Simulation summary

DFT (PBEsol) gives Ta₃Ru₂ (R3̄m) (same cell size and shape as Mo₃Ru₂) a DOS within ~0.2 eV of E_F of 1.187 states/eV per atom. r2SCAN+D4 gives Cd₃Zn₃S₂Te₄ (Pm) (remark: doubtful: it includes the strain energy of another functional's geometry) an E_f of -0.60 eV atom⁻¹. PET-OMat-S (machine-learned potential) predicts that Ir3B2 (Imma) has a cell volume per atom of 11.9 Å³/atom. DFT (r2SCAN) gives Zr₄Ga₃Al (Pmm2) a θ_D from the mean sound velocity of 412.2 K. PBEsol+D3 gives Na₂CdSTe (P3m1) (remark: without LO-TO splitting) an ω_max(Γ) of 273 1/cm. HSE06+D3 predicts that elemental phosphorus (P) (R3̄m) (external pressure of 2 GPa) has an a-axis length of 7.743 angstrom, a lattice constant c of 10.40 angstrom, a crystal density of 2.286 g/cc, a mean nearest-neighbour distance of 2.176 angstrom, a d_min(P–first shell) of 2.176 angstrom and a first-shell P bond distance (max.) of 2.176 angstrom. In the lab, P (white (cubic), I-43m) at ambient pressure shows a density of 1.83 g/cm³. rVV10 predicts that C₇H₈N₂O₂ (P1̄) (remark: doubtful) has a lattice constant b of 8.970 angstrom and a lattice constant c of 10.18 angstrom. When C7H8N2O2 (P-1) is measured, a = 4.462, b = 9.275, c = 10.541 Å (single crystal, 223 K, single-crystal X-ray diffraction, on the paper's own axes). HSE06+D3 gives C10F8 (P21/c) (at 1 GPa) a cell volume per atom of 11.6 Å³/atom. In the lab, C10F8 (P21/c) at ambient pressure shows a volume of 11.76 Å³/atom (100 K, diffraction).